{"compound": "Y6ScInN8", "space_group": "R-3m", "system": "-1% biaxial strain in the (10-10) plane", "method": "LDA", "theoretical band gap [eV]": 0.2}
{"compound": "FeSi-type RuSi", "space_group": "P213", "method": "LDA", "remark": "doubtful: it includes the strain energy of another functional's geometry", "formation enthalpy [eV per atom]": -0.7, "experiment": "RuSi (phase not stated): formation enthalpy = -84.5 kJ/mol (298 K)"}
{"compound": "CdBeSeTe", "space_group": "P3m1", "method": "PET-MAD-S 1.6 (machine-learned potential)", "C44 [GPa]": 20.21, "Poisson's ratio νH in the Hill approximation": 0.293, "longitudinal sound speed in the polycrystalline material [km s⁻¹]": 3.970, "isotropic aggregate VS [km s⁻¹]": 2.147, "elastic-constant Debye temperature TD [K]": 242.1}
{"compound": "PbBaOS", "space_group": "R3m", "method": "SevenNet-l3i5+D3(BJ) (machine-learned potential)", "cell volume per atom [Å3/atom]": 24}
{"compound": "HgCaMg2O4", "space_group": "R3m", "system": "under 10 GPa", "method": "PBE+D3(BJ)", "a [angstrom]": 3.118, "length of lattice vector c [angstrom]": 31.29, "ρ_calc [g/cm3]": 6.681, "mean distance to the closest neighbouring atom [angstrom]": 2.180, "smallest first-neighbour distance of oxygen [angstrom]": 2.085, "distance from O to its farthest first-shell neighbor [angstrom]": 2.385}
{"compound": "ScSbTe3", "system": "nanosheet", "method": "HSE06", "theoretical Eg^dir [eV]": 1.333}
{"compound": "Al2In2NAs3", "space_group": "Pm", "system": "uniaxial strain ε = -1.2% along [100]", "method": "WC", "cell volume per atom [Å3/atom]": 21}
{"compound": "NbHfO4", "space_group": "Pc", "method": "MACE-MPA-0 (machine-learned potential)", "formation enthalpy [eV per atom]": -3.1}
{"compound": "TiZrS2Se2", "space_group": "Pm", "system": "(100) in-plane biaxial strain of +1.2%", "method": "PBE+D3(BJ)", "remark": "doubtful", "density of states within about 0.2 eV of the Fermi energy [states/eV per atom]": 0.108}
{"compound": "NiPtGeSi", "space_group": "Pm", "system": "(001) in-plane biaxial strain of +1.2%", "method": "PBE", "cell volume per atom [Å3/atom]": 15}
{"compound": "CrAgS2", "space_group": "R-3m", "method": "PBEsol", "cell volume per atom [Å3/atom]": 19, "experiment": "CrAgS2 (R3m): volume = 18.11 Å³/atom (diffraction)"}
{"compound": "Cd3BeS2Se2", "space_group": "P3m1", "system": "(11-20) in-plane biaxial strain of +1%", "method": "PET-OMAD-S (machine-learned potential)", "E_strained − E_unstrained [meV per atom]": 1.327, "mean in-plane normal stress in the tension-positive convention [GPa]": 0.921}